Simulation summary

formula, space group, case, method, result, measured
LaMg₂MnGaP₄, "P2₁/c, no. 14", -, r2SCAN+rVV10, "site magnetic moment (max.) 4.09 Bohr magnetons; volume magnetization μ_0M 0.00 T; lowest energy among non-FM spin configurations, referenced to FM -20.4 meV per magnetic atom", -
Ag₃NiPd₆Se₈(111̄) surface, "P1, no. 1", -, r2SCAN meta-GGA, surface energy 0.68 J m⁻², -
Ge₂MoN₄, "P6₃, no. 173", -, r2SCAN meta-GGA, theoretical bandgap 1.04 eV, -
cubic LaAlO3, Pm-3m, -, r2SCAN meta-GGA, bulk modulus B 212 GPa, LaAlO3 (R-3c): bulk modulus = 195.8 GPa (average of Carpenter et al.'s measured elastic constants)
HfTi₇MnB₁₈, "R3m, no. 160", "double counting: fixed, bands: r2scan, kelvin: 600", r2SCAN+DMFT at 600 K with a fixed double counting, "smaller of the magnetic-ion shares of the valence and conduction band edge states in DMFT, taken as 0 when no gap exists or a wide band sets it 0.00 %", -
Sr₂Y₂CP₂, "P6₃/mmc, no. 194", -, r2SCAN meta-GGA, E_f -0.92 eV atom⁻¹, -
La₃NiAlS₇, "P6₃, no. 173", -, HSE06 hybrid DFT, theoretical direct band gap 3.08 eV, -
Na₇VO₆, "P4₂/nnm, no. 134", -, r2SCAN meta-GGA, modulus of elasticity in shear 19 GPa; Young's modulus (Y) 49 GPa, -